Calculated properties

compound; space group; system; functional; remark; highest Γ-point phonon frequency [1/cm]; measured
SnY₂CaO₆; R3, rhombohedral; ε_biax = +3% in the (101̄0) plane; MACE-MPA-0 (machine-learned potential); without LO-TO splitting; 545; -
In5N2P2As; R3m; +0.8% biaxial strain in the (0001) plane; PET-MAD-S 1.6 (machine-learned potential); without LO-TO splitting; 539; -
CaSiSeO₆; P312, trigonal; at the lattice parameters of CaGeSeO₆; HISS+SOC; without LO-TO splitting; 813; -
ordered Pd₃AuZn₁.₅Cd₀.₅; I4mm, tetragonal; -; GGA-PBEsol; without LO-TO splitting; 223; -
ordered Sr₀.₅Ca₀.₅O₂; C2, monoclinic; +3% biaxial strain in (001), no Poisson relaxation; r²SCAN; without LO-TO splitting; 856; -
TiIrCdAl; F-43m; -; GGA-PBEsol; without LO-TO splitting; 271; -
SrZnGa; P63/mmc; -; GGA-PBEsol; without LO-TO splitting; 175; -
V₂MoTa₃C₆; P4mm, tetragonal; -; GGA-PBEsol; without LO-TO splitting; 728; -
cubic SnWO₄; -; -; r²SCAN; without LO-TO splitting; 973; highest zone-centre phonon = 955.8 cm⁻¹ (Raman and infrared spectroscopy)
RhMnTiGe; F4̄3m, cubic; -; vdW-DF3-opt2; without LO-TO splitting; 258; -
AlB₂P₃; P3m1, trigonal; at 4 GPa; GGA-PBEsol; without LO-TO splitting; 760; -
ScGe2GaSe5; P3m1; -; rVV10; without LO-TO splitting; 264; -